Relaxed structures from a DFT study of interstitial Mn in Pb2ZrTiO6 (R3m)

They can include metastable forms and reference structures, such as a clean host or a free molecule. Learned potentials proposed many of the starting structures, and made any amorphous part.

A periodic cell (MnO36Pb12Ti6Zr6, charge +4, net moment 3 μB), relaxed in HSE06 with forces of up to 0.13 eV/Å left:
61
Lattice="5.7339 -6.621 -4.7477 -2.867 8.2762 -4.7477 5.7339 6.621 4.7477" pbc="T T T"
O 4.207 2.422 -7.611
Mn 1.342 4.078 -6.393
Ti 2.956 1.564 -6.286
O 1.349 5.626 -5.356
O 4.249 0.811 -5.261
O 2.667 3.306 -5.347
O 7.123 5.677 -5.344
O 4.306 5.751 -5.331
O 5.665 -1.7 -5.224
Pb 3.079 -1.559 -4.85
Pb 5.78 3.495 -4.847
Zr 5.793 0.1 -3.88
Zr 2.871 4.965 -3.891
Zr 8.581 5.081 -3.898
O 4.197 -0.875 -2.872
O 4.299 3.998 -2.913
O 7.049 4.102 -2.891
O 2.758 6.683 -2.87
O 8.482 6.786 -2.865
O 4.186 8.995 -2.944
O 7.178 -0.938 -2.818
O 5.646 1.739 -2.793
O 1.302 4.081 -2.815
O 1.502 9.054 -2.796
Pb 6.296 -2.966 -2.714
O 7.127 9.201 -2.728
Pb 3.084 1.803 -2.523
Pb 8.732 1.776 -2.549
Pb 0.229 6.653 -2.468
Pb 5.786 6.721 -2.437
Ti 8.74 -1.601 -1.528
Ti 2.825 -1.545 -1.542
Ti 5.782 3.333 -1.542
Ti 2.903 8.303 -1.521
Ti 0.071 3.346 -1.434
O 4.236 2.54 -0.57
O 9.989 2.465 -0.61
O 5.588 4.973 -0.599
O 7.208 7.354 -0.562
O 4.332 7.499 -0.56
O 4.254 12.48 -0.558
O 8.597 -0.057 -0.543
O 2.846 -0.044 -0.512
O 1.323 2.431 -0.474
O 7.096 2.514 -0.533
O 1.457 7.455 -0.547
O 3.02 9.911 -0.53
Pb 3.098 4.965 -0.175
Pb 5.825 -0.043 -0.081
Pb 0.172 0.151 -0.094
Pb 5.426 9.782 0.197
Zr 8.528 1.626 0.682
Zr 5.832 6.555 0.825
Zr 2.964 1.62 0.858
O 2.756 3.402 1.842
O 5.602 8.341 1.833
O 7.238 5.597 1.886
O 4.226 5.702 1.873
O 4.297 10.666 1.866
O 8.665 3.229 2.026
Pb 5.877 3.31 2.304

A periodic cell (MnO36Pb12Ti6Zr6, charge +3, net moment 4 μB), relaxed in HSE06 with forces of up to 0.14 eV/Å left:
61
Lattice="5.7339 -6.621 -4.7477 -2.867 8.2762 -4.7477 5.7339 6.621 4.7477" pbc="T T T"
O 4.216 2.4 -7.611
Mn 1.378 4.103 -6.431
Ti 2.959 1.578 -6.287
O 2.697 3.304 -5.354
O 1.359 5.653 -5.364
O 4.242 0.806 -5.273
O 7.132 5.701 -5.333
O 4.338 5.784 -5.297
O 5.65 -1.718 -5.201
Pb 3.101 -1.573 -4.851
Pb 5.804 3.503 -4.859
Zr 5.789 0.1 -3.882
Zr 2.873 4.952 -3.915
Zr 8.591 5.065 -3.878
Pb 6.302 -2.979 -2.933
O 4.179 -0.831 -2.869
O 4.291 4.006 -2.896
O 7.017 4.138 -2.881
O 2.755 6.678 -2.888
O 8.468 6.777 -2.857
O 4.185 8.991 -2.917
O 7.213 -0.905 -2.837
O 5.656 1.758 -2.817
O 1.302 4.103 -2.778
O 1.498 9.025 -2.811
O 7.142 9.194 -2.75
Pb 8.757 1.737 -2.507
Pb 3.112 1.791 -2.534
Pb 0.242 6.634 -2.496
Pb 5.821 6.709 -2.426
Ti 2.832 -1.557 -1.538
Ti 8.689 -1.622 -1.5
Ti 0.076 3.339 -1.482
Ti 5.781 3.337 -1.538
Ti 2.881 8.303 -1.518
O 4.253 2.513 -0.573
O 9.986 2.451 -0.581
O 5.596 4.967 -0.582
O 1.434 7.424 -0.573
O 7.189 7.369 -0.551
O 2.838 -0.046 -0.524
O 8.593 -0.037 -0.549
O 7.108 2.515 -0.548
O 4.283 7.465 -0.534
O 2.911 9.891 -0.518
O 4.254 12.455 -0.549
O 1.321 2.451 -0.448
Pb 3.139 5.023 -0.182
Pb 5.844 -0.085 -0.083
Pb 0.148 0.171 -0.086
Pb 5.377 9.743 0.148
Zr 8.519 1.634 0.71
Zr 2.969 1.612 0.855
Zr 5.831 6.574 0.862
O 2.812 3.394 1.853
O 7.226 5.594 1.902
O 4.241 5.694 1.883
O 5.624 8.323 1.907
O 4.273 10.667 1.919
O 8.67 3.259 2.001
Pb 5.832 3.381 2.315

A periodic cell (MnO36Pb12Ti6Zr6, charge +2, net moment 3 μB), relaxed in HSE06 with forces of up to 0.17 eV/Å left:
61
Lattice="5.7339 -6.621 -4.7477 -2.867 8.2762 -4.7477 5.7339 6.621 4.7477" pbc="T T T"
O 4.213 2.415 -7.617
Mn 1.417 4.121 -6.411
Ti 2.962 1.6 -6.285
O 4.23 0.806 -5.264
O 2.739 3.3 -5.325
O 1.382 5.686 -5.338
O 7.151 5.728 -5.322
O 4.365 5.817 -5.263
O 5.641 -1.707 -5.23
Pb 3.143 -1.618 -4.867
Pb 5.821 3.476 -4.846
Zr 5.803 0.086 -3.874
Zr 2.888 4.951 -3.928
Zr 8.602 5.058 -3.867
Pb 6.242 -3.002 -3.059
O 4.213 -0.839 -2.876
O 5.65 1.779 -2.857
O 4.282 4.017 -2.868
O 7.009 4.156 -2.879
O 2.72 6.676 -2.9
O 4.195 8.973 -2.889
O 7.263 -0.826 -2.814
O 1.306 4.113 -2.796
O 8.461 6.77 -2.846
O 1.501 9.021 -2.849
O 7.164 9.189 -2.759
Pb 8.774 1.671 -2.475
Pb 3.113 1.777 -2.525
Pb 0.207 6.588 -2.505
Pb 5.829 6.696 -2.433
Ti 0.076 3.327 -1.567
Ti 2.835 -1.584 -1.517
Ti 8.643 -1.636 -1.481
Ti 5.784 3.34 -1.528
Ti 2.839 8.289 -1.529
O 4.275 2.48 -0.584
O 7.111 2.491 -0.556
O 9.994 2.461 -0.558
O 5.612 4.953 -0.563
O 1.4 7.422 -0.597
O 7.153 7.409 -0.56
O 2.868 -0.058 -0.518
O 8.661 -0.026 -0.535
O 1.324 2.445 -0.466
O 4.23 7.415 -0.535
O 2.832 9.88 -0.526
O 4.276 12.417 -0.54
Pb 3.132 5.069 -0.151
Pb 5.783 -0.06 -0.06
Pb 0.081 0.192 -0.099
Pb 5.331 9.717 0.011
Zr 8.517 1.641 0.75
Zr 2.949 1.635 0.851
Zr 5.86 6.586 0.872
O 2.881 3.377 1.893
O 7.234 5.606 1.921
O 4.275 5.696 1.872
O 8.691 3.282 1.993
O 5.648 8.305 1.958
O 4.276 10.706 1.963
Pb 5.742 3.432 2.318

A periodic cell (MnO36Pb12Ti6Zr6, charge +1, net moment 2 μB), relaxed in HSE06 with forces of up to 0.13 eV/Å left:
61
Lattice="5.7339 -6.621 -4.7477 -2.867 8.2762 -4.7477 5.7339 6.621 4.7477" pbc="T T T"
O 4.239 2.374 -7.67
Ti 3.006 1.592 -6.275
O 5.726 -1.695 -5.381
O 2.947 3.278 -5.355
Pb 0.547 3.554 -5.441
O 4.305 0.786 -5.302
O 7.149 5.693 -5.258
O 1.437 5.805 -5.286
O 4.336 5.772 -5.324
Pb 2.993 -1.776 -4.828
Pb 5.862 3.278 -4.765
Pb 2.931 8.227 -4.755
Zr 5.712 -0.058 -3.948
Zr 2.965 4.942 -3.881
Zr 8.643 4.998 -3.876
O 4.232 -1.005 -2.917
O 7.248 -0.902 -2.894
O 5.746 1.667 -2.871
O 1.451 3.996 -2.884
O 4.415 3.986 -2.885
O 2.833 6.638 -2.871
O 1.515 9.009 -2.924
O 4.285 8.966 -2.871
O 7.101 4.061 -2.838
O 8.551 6.695 -2.824
O 7.207 8.99 -2.835
Pb 6.03 -3.225 -2.524
Pb 2.95 1.841 -2.492
Pb 0.259 6.599 -2.515
Pb 5.961 6.777 -2.482
Pb 8.149 1.39 -2.383
Ti 2.89 8.244 -1.586
Ti 8.729 -1.739 -1.483
Ti 2.937 -1.581 -1.51
Ti 0.033 3.277 -1.524
Ti 5.746 3.378 -1.492
O 2.893 0.002 -0.604
O 1.384 2.388 -0.592
O 4.254 2.539 -0.592
O 5.725 4.951 -0.558
O 1.41 7.409 -0.57
O 7.214 7.448 -0.555
O 8.635 -0.102 -0.531
O 7.093 2.466 -0.489
O 10.059 2.538 -0.488
O 4.304 12.479 -0.545
O 4.333 7.472 -0.352
O 2.998 9.899 -0.387
Pb 0.154 0.052 -0.09
Pb 2.976 5.017 -0.011
Mn 4.301 9.049 0.721
Zr 2.94 1.647 0.839
Zr 8.673 1.621 0.791
Zr 5.84 6.562 0.861
O 4.38 10.586 1.847
O 8.507 3.296 1.94
O 2.759 3.363 1.887
O 4.296 5.59 1.893
O 7.27 5.64 1.892
O 5.614 8.31 1.896
Pb 6.013 3.383 2.268

A periodic cell (MnO36Pb12Ti6Zr6, net moment 1 μB), relaxed in HSE06:
61
Lattice="5.7339 -6.621 -4.7477 -2.867 8.2762 -4.7477 5.7339 6.621 4.7477" pbc="T T T"
O 4.31 2.355 -7.626
Mn 1.486 4.077 -6.362
Ti 2.809 1.635 -6.311
O 4.337 0.692 -5.318
O 2.864 3.376 -5.262
O 1.431 5.645 -5.295
O 7.129 5.723 -5.311
O 4.378 5.85 -5.271
O 5.665 -1.749 -5.195
Pb 3.115 -1.452 -4.896
Pb 5.64 3.517 -4.817
Pb 2.996 8.182 -4.804
Zr 5.801 0.126 -3.902
Zr 8.564 5.016 -3.864
Zr 2.78 4.934 -3.849
Pb 6.233 -2.966 -3.068
O 4.252 -0.776 -2.907
O 5.619 1.801 -2.859
O 4.378 4.143 -2.892
O 7.033 4.082 -2.853
O 2.931 6.709 -2.896
O 1.536 8.997 -2.892
O 4.243 8.999 -2.907
O 7.276 -0.825 -2.85
O 8.618 6.68 -2.848
O 7.207 9.202 -2.794
O 1.363 4.038 -2.722
Pb 8.78 1.649 -2.455
Pb 3.069 1.657 -2.477
Pb 5.586 6.63 -2.462
Pb -0.165 6.761 -2.498
Ti 2.883 -1.63 -1.564
Ti 2.789 8.276 -1.553
Ti 8.64 -1.644 -1.473
Ti 0.044 3.34 -1.539
Ti 5.79 3.34 -1.53
O 8.611 -0.002 -0.562
O 2.747 0.089 -0.587
O 4.239 2.536 -0.613
O 9.969 2.468 -0.584
O 5.6 4.965 -0.578
O 1.436 7.417 -0.621
O 4.258 7.413 -0.566
O 2.874 9.86 -0.559
O 7.09 2.482 -0.535
O 7.168 7.381 -0.518
O 4.202 12.368 -0.505
O 1.285 2.448 -0.407
Pb 0.238 0.115 -0.124
Pb 3.1 5.054 -0.118
Pb 5.298 9.709 0.007
Zr 2.973 1.649 0.83
Zr 8.567 1.664 0.754
Zr 5.828 6.586 0.866
O 2.861 3.397 1.882
O 7.198 5.603 1.866
O 4.243 5.707 1.869
O 8.737 3.251 2.049
O 5.646 8.289 1.972
O 4.323 10.689 1.957
Pb 5.832 3.439 2.363

A periodic cell (MnO36Pb12Ti6Zr6, charge -1), relaxed in HSE06 with forces of up to 0.14 eV/Å left:
61
Lattice="5.7339 -6.621 -4.7477 -2.867 8.2762 -4.7477 5.7339 6.621 4.7477" pbc="T T T"
O 4.264 2.425 -7.598
Ti 2.766 1.712 -6.279
Mn 1.432 4.099 -6.338
O 4.277 0.713 -5.314
O 4.356 5.83 -5.33
O 7.164 5.778 -5.28
O 5.664 -1.705 -5.218
O 2.926 3.229 -5.186
O 1.371 5.854 -5.205
Pb 2.963 -1.436 -4.86
Pb 5.631 3.434 -4.767
Pb 3.008 8.224 -4.78
Zr 5.744 0.074 -3.877
Zr 2.735 4.906 -3.94
Zr 8.57 4.982 -3.858
Pb 6.113 -3.065 -2.941
O 5.637 1.811 -2.901
O 4.431 4.223 -2.903
O 2.979 6.711 -2.912
O 8.681 6.705 -2.878
O 1.533 8.992 -2.894
O 4.229 9.064 -2.887
O 4.216 -0.826 -2.846
O 7.298 -0.712 -2.809
O 7.107 4.07 -2.831
O 7.245 9.056 -2.772
O 1.415 4.097 -2.687
Pb 5.475 6.511 -2.499
Pb 2.879 1.618 -2.43
Pb 8.645 1.634 -2.399
Pb -0.182 6.604 -2.439
Ti 2.885 -1.726 -1.532
Ti 0.016 3.32 -1.54
Ti 5.75 3.305 -1.488
Ti 2.774 8.244 -1.549
Ti 8.647 -1.621 -1.448
O 2.747 0.027 -0.583
O 7.105 2.444 -0.554
O 4.247 2.498 -0.611
O 9.998 2.467 -0.571
O 1.428 7.407 -0.586
O 4.257 7.406 -0.575
O 2.842 9.901 -0.606
O 4.251 12.432 -0.568
O 8.619 -0.011 -0.499
O 5.652 4.929 -0.542
O 7.215 7.368 -0.518
O 1.338 2.476 -0.431
Pb 0.202 0.017 -0.093
Pb 5.371 9.702 -0.09
Pb 2.915 4.996 -0.045
Zr 2.928 1.624 0.861
Zr 8.643 1.678 0.88
Zr 5.768 6.6 0.872
O 2.974 3.385 1.898
O 7.228 5.699 1.867
O 4.242 5.757 1.911
O 4.392 10.772 1.931
O 8.621 3.392 1.992
O 5.766 8.329 1.959
Pb 5.738 3.335 2.336

A periodic cell (MnO36Pb12Ti6Zr6, charge -1, net moment 2 μB), relaxed in HSE06 with forces of up to 0.14 eV/Å left:
61
Lattice="5.7339 -6.621 -4.7477 -2.867 8.2762 -4.7477 5.7339 6.621 4.7477" pbc="T T T"
O 4.341 2.315 -7.582
Ti 2.809 1.61 -6.28
Mn 1.475 4.143 -6.339
O 7.177 5.748 -5.36
O 4.37 0.743 -5.284
O 2.979 3.338 -5.176
O 1.517 5.867 -5.153
O 4.433 5.87 -5.154
O 5.649 -1.736 -5.013
Pb 5.462 3.442 -4.858
Pb 2.875 8.024 -4.854
Pb 3.082 -1.592 -4.795
Zr 5.792 0.093 -3.916
Zr 8.49 4.995 -3.895
Zr 2.767 4.914 -3.794
Pb 6.215 -3.009 -3.16
O 4.411 4.16 -2.86
O 8.676 6.672 -2.873
O 4.272 8.986 -2.868
O 7.246 9.122 -2.901
O 7.182 -0.901 -2.766
O 4.163 -0.743 -2.847
O 5.565 1.777 -2.813
O 7.062 4.075 -2.824
O 2.97 6.704 -2.8
O 1.556 9.02 -2.819
O 1.401 4.068 -2.667
Pb -0.277 6.729 -2.535
Pb 5.567 6.661 -2.477
Pb 3.062 1.551 -2.446
Pb 8.717 1.648 -2.45
Ti -0.015 3.312 -1.584
Ti 2.776 8.258 -1.558
Ti 2.85 -1.666 -1.531
Ti 8.603 -1.656 -1.477
Ti 5.776 3.324 -1.543
O 8.629 0.006 -0.609
O 9.907 2.472 -0.617
O 4.212 2.605 -0.557
O 5.592 4.968 -0.574
O 4.314 7.477 -0.561
O 2.975 9.894 -0.553
O 2.897 0.089 -0.511
O 7.073 2.478 -0.548
O 1.492 7.447 -0.507
O 7.177 7.372 -0.526
O 4.266 12.402 -0.542
O 1.29 2.436 -0.252
Pb 3.13 4.963 -0.163
Pb 0.121 0.182 -0.046
Pb 5.252 9.698 0.007
Zr 2.971 1.633 0.845
Zr 8.523 1.63 0.765
Zr 5.797 6.575 0.844
O 4.212 5.689 1.826
O 4.308 10.697 1.833
O 8.644 3.339 1.892
O 2.789 3.395 1.929
O 7.171 5.679 1.912
O 5.563 8.321 1.855
Pb 5.83 3.452 2.328

A periodic cell (MnO36Pb12Ti6Zr6, charge +2, net moment 5 μB), relaxed in HSE06 with forces of up to 0.36 eV/Å left:
61
Lattice="5.7339 -6.621 -4.7477 -2.867 8.2762 -4.7477 5.7339 6.621 4.7477" pbc="T T T"
O 4.238 2.387 -7.613
Mn 1.392 4.099 -6.411
Ti 2.975 1.584 -6.247
O 4.277 0.775 -5.287
O 2.841 3.234 -5.266
O 7.138 5.732 -5.326
O 1.366 5.815 -5.268
O 4.354 5.798 -5.274
O 5.644 -1.738 -5.187
Pb 3.066 -1.64 -4.804
Pb 5.748 3.5 -4.837
Zr 5.781 0.093 -3.898
Zr 2.869 4.95 -3.903
Zr 8.58 5.052 -3.875
Pb 6.281 -2.978 -2.996
O 7.198 -0.916 -2.851
O 4.184 -0.821 -2.872
O 4.305 4.039 -2.871
O 7.024 4.125 -2.885
O 2.779 6.675 -2.862
O 4.196 8.979 -2.913
O 7.16 9.057 -2.872
O 5.629 1.763 -2.845
O 1.317 4.111 -2.764
O 8.515 6.736 -2.838
O 1.499 9.007 -2.831
Pb 8.72 1.686 -2.475
Pb 3.102 1.768 -2.533
Pb 0.216 6.63 -2.515
Pb 5.851 6.758 -2.444
Ti 2.856 -1.552 -1.492
Ti 8.666 -1.641 -1.498
Ti 0.071 3.332 -1.503
Ti 5.775 3.342 -1.533
Ti 2.871 8.294 -1.528
O 8.576 -0.02 -0.606
O 4.25 2.525 -0.577
O 7.101 2.481 -0.586
O 9.972 2.457 -0.599
O 5.622 4.956 -0.556
O 1.437 7.425 -0.578
O 7.19 7.388 -0.555
O 2.847 0.005 -0.542
O 4.288 7.474 -0.534
O 2.933 9.891 -0.53
O 4.27 12.453 -0.548
O 1.301 2.466 -0.425
Pb 3.147 5.029 -0.185
Pb 5.81 -0.112 -0.08
Pb 0.069 0.148 -0.027
Pb 5.354 9.739 0.103
Zr 8.52 1.633 0.735
Zr 2.961 1.618 0.853
Zr 5.836 6.581 0.869
O 8.569 3.329 1.898
O 2.796 3.392 1.861
O 4.237 5.703 1.859
O 7.218 5.65 1.926
O 5.629 8.346 1.895
O 4.296 10.672 1.898
Pb 5.884 3.421 2.309

A periodic cell (MnO36Pb12Ti6Zr6, charge +6, net moment 3 μB), relaxed in HSE06 with forces of up to 0.21 eV/Å left:
61
Lattice="5.7339 -6.621 -4.7477 -2.867 8.2762 -4.7477 5.7339 6.621 4.7477" pbc="T T T"
O 4.258 2.335 -7.593
Pb 2.334 4.548 -7.049
Ti 3.041 1.513 -6.289
O 2.827 3.284 -5.367
O 7.216 5.88 -5.407
O 4.428 0.811 -5.304
O 1.514 5.767 -5.318
O 4.5 5.72 -5.069
O 5.794 -1.856 -5.034
Pb -0.021 3.419 -4.823
Pb 5.756 3.462 -4.847
Mn 7.031 -2.659 -3.892
Zr 8.615 4.986 -3.907
Zr 5.669 0.018 -3.816
Zr 2.917 4.884 -3.832
O 3.135 -3.262 -2.88
O 4.295 3.734 -2.914
O 6.989 4.24 -2.892
O 8.57 6.735 -2.875
O 4.15 9.12 -2.906
O 7.254 9.152 -2.906
O 7.04 -1.186 -2.785
O 1.345 4.076 -2.82
O 4.134 -0.695 -2.745
O 5.992 1.634 -2.676
O 1.459 8.77 -2.748
Pb 8.636 1.637 -2.631
O 3.073 6.419 -2.49
Pb 5.958 6.625 -2.547
Pb 2.938 1.785 -2.447
Pb 0.243 6.627 -2.442
Ti -0.098 3.241 -1.618
Ti 2.997 8.513 -1.622
Ti 2.845 -1.606 -1.488
Ti 5.742 3.23 -1.534
Ti 8.531 -1.718 -1.44
O 8.416 0.021 -0.68
O 5.342 5.026 -0.686
O 10.02 2.431 -0.624
O 4.367 12.289 -0.583
O 2.773 -0.1 -0.458
O 4.42 2.246 -0.529
O 7.186 2.766 -0.459
O 7.308 7.321 -0.546
O 4.43 7.657 -0.498
O 2.808 9.92 -0.522
Pb 5.699 -0.014 -0.365
Pb 3.339 5.789 -0.418
O 1.676 7.138 -0.375
O 1.429 2.557 -0.346
Pb 0.083 0.058 -0.055
Pb 8.695 4.854 -0.081
Zr 8.54 1.599 0.702
Zr 5.941 6.728 0.849
Zr 2.966 1.523 0.907
O 4.077 5.833 1.609
O 2.724 3.342 1.873
O 7.167 5.516 1.887
O 4.37 10.681 1.931
O 5.845 8.323 2.015
Pb 5.755 3.552 2.205

A periodic cell (MnO36Pb12Ti6Zr6, charge +7, net moment 4 μB), relaxed in DD-RSH-CAM with forces of up to 0.13 eV/Å left:
61
Lattice="5.7339 -6.621 -4.7477 -2.867 8.2762 -4.7477 5.7339 6.621 4.7477" pbc="T T T"
O 4.177 2.421 -7.609
Pb 2.372 4.515 -7.052
Ti 3.015 1.478 -6.29
O 4.439 0.827 -5.365
O 2.738 3.248 -5.36
O 7.159 5.829 -5.371
O 1.438 5.84 -5.333
O 5.806 -1.857 -5.094
O 4.452 5.654 -5.065
Pb 5.761 3.436 -4.867
Pb 2.938 -1.685 -4.829
Zr 5.734 0.143 -3.856
Zr 8.585 4.94 -3.858
Zr 2.83 4.837 -3.828
O 3.194 -3.182 -2.908
O 3.974 3.426 -2.861
O 1.167 4.237 -2.895
O 6.882 4.249 -2.912
O 8.598 6.699 -2.879
O 4.162 9.09 -2.884
O 7.193 9.102 -2.902
O 7.037 -1.117 -2.806
O 3.951 -0.202 -2.815
O 6.075 1.726 -2.767
O 1.482 8.81 -2.781
O 0.823 1.651 -2.68
Pb 8.654 1.549 -2.58
O 3.098 6.378 -2.538
Pb 5.913 6.681 -2.525
Pb 0.261 6.604 -2.43
Pb 2.978 1.638 -2.174
Ti -0.026 3.28 -1.58
Ti 2.958 8.494 -1.552
Ti 2.76 -1.666 -1.458
Ti 5.823 3.233 -1.533
Ti 8.48 -1.74 -1.377
O 10.167 2.299 -0.69
O 5.417 4.956 -0.711
O 2.622 0.016 -0.567
O 8.396 -0.007 -0.61
O 4.414 2.115 -0.587
O 7.338 7.234 -0.584
O 7.198 2.727 -0.482
O 1.638 7.279 -0.459
O 4.43 7.615 -0.459
O 2.794 9.935 -0.525
O 4.361 12.317 -0.549
O 1.587 2.669 -0.425
Pb 3.365 5.697 -0.405
Pb 5.706 -0.035 -0.183
Pb 5.667 10.083 -0.099
Mn 1.491 4.12 0.726
Zr 8.53 1.584 0.752
Zr 5.985 6.722 0.878
Zr 2.905 1.519 0.973
O 4.251 5.898 1.718
O 7.183 5.411 1.821
O 2.776 3.392 1.873
O 4.323 10.502 1.893
Pb 5.594 3.604 2.176
Pb 5.731 6.645 4.692

A periodic cell (MnO36Pb12Ti6Zr6, charge +6, net moment 1 μB), relaxed in DD-RSH-CAM with forces of up to 0.14 eV/Å left:
61
Lattice="5.7339 -6.621 -4.7477 -2.867 8.2762 -4.7477 5.7339 6.621 4.7477" pbc="T T T"
O 4.254 2.288 -7.588
Pb 2.301 4.517 -7.031
Ti 3.029 1.502 -6.261
O 2.841 3.269 -5.361
O 7.14 5.765 -5.397
O 4.335 0.749 -5.257
O 1.465 5.749 -5.339
O 5.823 -1.81 -5.11
O 4.423 5.744 -5.107
Pb 3.056 -1.89 -4.876
Pb 5.783 3.512 -4.834
Mn 7.078 -2.584 -3.96
Zr 5.852 0.175 -3.937
Zr 2.899 4.943 -3.863
Zr 8.633 4.956 -3.873
O 3.103 -3.282 -2.873
O 1.358 3.969 -2.867
O 7.015 4.159 -2.883
O 8.503 6.712 -2.854
O 4.17 9.022 -2.901
O 7.258 9.127 -2.914
O 7.062 -1.108 -2.835
O 4.212 -0.788 -2.764
O 4.277 3.878 -2.842
O 1.495 8.865 -2.819
O 5.81 1.695 -2.71
Pb 8.835 1.565 -2.56
O 2.9 6.447 -2.522
Pb 0.268 6.702 -2.481
Pb 5.976 6.678 -2.503
Pb 3.045 1.918 -2.443
Ti -0.043 3.247 -1.629
Ti 5.826 3.31 -1.537
Ti 2.95 8.454 -1.547
Ti 8.495 -1.73 -1.435
Ti 2.756 -1.636 -1.422
O 8.53 -0.015 -0.665
O 5.58 5.024 -0.653
O 10.01 2.484 -0.625
O 7.232 7.433 -0.558
O 2.832 -0.1 -0.455
O 4.377 2.326 -0.517
O 7.172 2.641 -0.475
Pb 3.379 5.56 -0.469
O 1.54 7.419 -0.48
O 4.343 7.537 -0.51
O 2.858 9.946 -0.549
O 4.304 12.356 -0.542
O 1.4 2.56 -0.368
Pb 5.637 0.14 -0.279
Pb 0.05 0.034 -0.003
Pb 5.734 9.91 -0.036
Zr 8.498 1.554 0.743
Zr 2.927 1.541 0.895
Zr 5.991 6.65 0.851
O 4.187 5.745 1.676
O 2.674 3.332 1.893
O 7.266 5.565 1.922
O 4.382 10.687 1.931
O 5.724 8.306 1.962
Pb 5.679 3.514 2.248

A periodic cell (MnO36Pb12Ti6Zr6, charge +5, net moment 2 μB), relaxed in DD-RSH-CAM with forces of up to 0.11 eV/Å left:
61
Lattice="5.7339 -6.621 -4.7477 -2.867 8.2762 -4.7477 5.7339 6.621 4.7477" pbc="T T T"
O 1.741 2.518 -7.719
O 3.066 0.191 -7.63
O 4.392 2.569 -7.486
Pb 2.985 4.827 -7.193
Ti 2.86 1.619 -6.134
O 5.758 -1.653 -5.27
O 2.93 3.327 -5.279
O 4.247 5.91 -5.31
O 7.179 5.951 -5.344
O 4.317 0.91 -5.226
O 1.294 5.782 -5.191
Pb 5.593 3.149 -4.82
Pb -2.405 8.502 -4.449
Zr 8.542 4.952 -3.902
Zr 5.56 -0.067 -3.837
Zr 2.765 4.904 -3.845
O 7.255 -0.754 -2.886
O 4.448 4.191 -2.906
O -1.257 4.273 -2.914
O 4.368 9.031 -2.904
O 1.742 9.301 -2.851
O 5.782 1.765 -2.823
O 7.172 4.131 -2.75
O 2.906 6.728 -2.837
O 4.113 -0.878 -2.727
Pb 3.368 10.901 -2.746
Pb 8.337 1.524 -2.647
O 1.472 4.032 -2.649
Pb 5.571 6.406 -2.58
Pb 2.614 1.639 -2.402
Pb -0.16 6.479 -2.447
Ti 8.465 -1.655 -1.585
Ti -0.141 3.297 -1.582
Ti 2.944 -1.649 -1.474
Ti 5.606 3.33 -1.534
Ti 2.804 8.146 -1.486
O 8.429 0.067 -0.646
O 4.133 2.622 -0.628
O 9.857 2.657 -0.632
O 5.706 5.037 -0.635
O 3.069 9.976 -0.609
O 4.119 12.576 -0.635
O 1.183 2.288 -0.468
O 1.456 7.526 -0.501
O 4.246 7.48 -0.544
O 7.205 7.511 -0.523
O 2.726 -0.007 -0.432
O 6.934 2.603 -0.292
Pb 8.345 4.694 -0.184
Pb 2.6 4.937 -0.191
Pb 5.899 -0.163 -0.128
Pb 5.582 9.882 -0.111
Zr 8.792 1.529 0.719
Zr 5.666 6.708 0.704
Zr 3.05 1.765 0.909
O 5.676 8.462 1.821
O 8.412 3.341 1.923
O 2.707 3.504 1.86
O 4.314 5.779 2.001
O 6.985 5.769 2.013
Mn 5.63 5.048 3.07

A periodic cell (MnO36Pb12Ti6Zr6, charge +4, net moment 3 μB), relaxed in DD-RSH-CAM with forces of up to 0.15 eV/Å left:
61
Lattice="5.7339 -6.621 -4.7477 -2.867 8.2762 -4.7477 5.7339 6.621 4.7477" pbc="T T T"
O 4.21 2.422 -7.608
Mn 1.313 4.062 -6.4
Ti 2.95 1.565 -6.275
O 2.655 3.295 -5.353
O 1.334 5.619 -5.365
O 4.246 0.811 -5.266
O 7.133 5.696 -5.339
O 4.317 5.754 -5.338
O 5.669 -1.694 -5.246
Pb 3.105 -1.554 -4.817
Pb 5.766 3.512 -4.821
Zr 5.795 0.106 -3.876
Zr 2.852 4.954 -3.898
Zr 8.565 5.1 -3.887
O 4.181 8.981 -2.957
O 4.202 -0.871 -2.868
O 4.287 4 -2.919
O 7.034 4.11 -2.896
O 2.755 6.675 -2.88
O 8.498 6.788 -2.855
O 7.205 -0.918 -2.839
O 5.653 1.755 -2.811
O 1.262 4.059 -2.85
O 1.517 9.048 -2.81
Pb 6.324 -2.949 -2.739
O 7.114 9.186 -2.742
Pb 3.094 1.802 -2.51
Pb 8.713 1.766 -2.519
Pb 0.227 6.663 -2.457
Pb 5.791 6.73 -2.419
Ti 8.743 -1.597 -1.527
Ti 2.825 -1.548 -1.531
Ti 5.777 3.327 -1.543
Ti 2.899 8.294 -1.531
Ti 0.061 3.345 -1.423
O 8.606 -0.045 -0.565
O 4.244 2.531 -0.578
O 7.106 2.501 -0.565
O 9.992 2.466 -0.613
O 5.595 4.964 -0.594
O 7.202 7.351 -0.563
O 1.457 7.463 -0.559
O 4.337 7.505 -0.575
O 4.257 12.472 -0.554
O 2.847 -0.045 -0.514
O 1.329 2.442 -0.488
O 3.053 9.907 -0.546
Pb 3.125 4.968 -0.151
Pb 5.818 -0.064 -0.062
Pb 0.182 0.176 -0.063
Pb 5.369 9.766 0.243
Zr 8.522 1.621 0.683
Zr 5.84 6.536 0.832
Zr 2.968 1.62 0.867
O 2.79 3.407 1.837
O 5.597 8.332 1.829
O 7.25 5.61 1.896
O 4.233 5.699 1.873
O 4.274 10.664 1.872
O 8.642 3.224 2.014
Pb 5.891 3.321 2.326
